Simulation summary

With rev-vdW-DF2, we obtain for ordered GeS₀.₂₅Se₀.₅Te₀.₂₅ (Pm, monoclinic) (+2% biaxial strain in the (001) plane) an electron effective mass of 0.24 electron masses.

In experiments on unstrained CuGaS2 (chalcopyrite, I-42d), the density is 4.35 g/cm³. With DFT (r2SCAN), we obtain for CuGaS2 (R-3m) (-1.5% biaxial strain in the (0001) plane) a lattice constant a of 3.474 Å, a lattice constant c of 17.60 Å, a density of 5.347 g/cm³, a mean distance to the nearest neighbour of 2.478 Å, a shortest distance from Ga to its first shell of neighbours of 2.471 Å and a longest distance from Ga to its first shell of neighbours of 2.471 Å.

As measured, PbFBr (P4/nmm) has a volume of 22.10 Å³/atom (diffraction). With DFT (PBE), we obtain for PbFBr (P4/nmm, tetragonal) a volume of 24.0 Å³ per atom.

Calculations on HfTaN2 (P-6m2) (on the lattice of HfWN2) with DFT (PBEsol) yield a calculated band gap of 0.00 eV.

As measured, NbN (hexagonal epsilon-NbN, P63/mmc) has a shear modulus of 200.5 GPa (ceramic, 300 K, ultrasonic interferometry). As measured, NbN (ε, hexagonal, P63/mmc) has a Young's modulus of 480 GPa. With SevenNet-l3i5 (machine-learned potential), we obtain for NbN (I41md) a shear modulus (Hill average) of 141.5 GPa, a Young's modulus (Hill average) of 360.4 GPa, an elastic constant C11 of 552.7 GPa, an elastic constant C12 of 195.7 GPa, an elastic constant C13 of 134.0 GPa and an elastic constant C33 of 401.9 GPa.

With PET-OMat-S+D3(BJ) (machine-learned potential), we obtain for Sn2CSe6 (C222) (at 4.5 GPa) a volume of 29.1 Å³ per atom.

With rigid-ion Morse (force field), we obtain for Sr2ZrTiO6 (Amm2) (at 2 GPa) (remark: doubtful) a volume of 13.2 Å³ per atom.

As measured, LaVO3 (Pm-3m) has a volume of 11.96 Å³/atom (diffraction). With AM05, we obtain for LaVO₃ (lanthanum vanadite) (Pm-3m, cubic) a volume of 11.4 Å³ per atom.

Calculations on ordered YNi₄Ga₀.₅Al₀.₅ (Cmmm, orthorhombic) (+1% biaxial strain in the (010) plane) with PET-OMat-S (machine-learned potential) yield an energy relative to the unstrained cell of 2.303 meV/atom and a mean in-plane stress, positive in tension of 2.561 GPa.

With MACE-MPA-0 (machine-learned potential), we obtain for GaAl₂P₂As (Imm2, orthorhombic) a lowest optical phonon at the zone centre (negative if imaginary) of 104.8 cm⁻¹.

With DFT (r2SCAN), we obtain for PdReTe₄ (palladium rhenium telluride) (P-3m1, trigonal) a density of states within about 0.2 eV of the Fermi level of 0.856 states/eV per atom.

Calculations on ordered KO₃Br₀.₅Cl₀.₅ (R3m, rhombohedral) with DFT (LDA) yield an electron effective mass of 0.98 electron masses.

Calculations on SnTiO₄ (tin titanium oxide) (Cmmm, orthorhombic) with rigid-ion Morse (force field) yield a volume of 11.2 Å³ per atom.

With DFT (PBE), we obtain for VTaC2 (R-3m) (+0.5% biaxial strain in the (0001) plane) a lattice constant a of 3.091 Å, a lattice constant c of 14.83 Å, a density of 10.39 g/cm³, a mean distance to the nearest neighbour of 2.155 Å, a shortest distance from Ta to its first shell of neighbours of 2.205 Å and a longest distance from Ta to its first shell of neighbours of 2.205 Å.

Calculations on SnHfO₄ (tin hafnium oxide) (Cmmm, orthorhombic) with DFT (LDA) yield a volume of 12.0 Å³ per atom.

As measured, Ta (Im-3m) has a volume of 18.01 Å³/atom (diffraction). With AM05, we obtain for Ta (tantalum metal) (Im-3m, cubic) a volume of 17.6 Å³ per atom.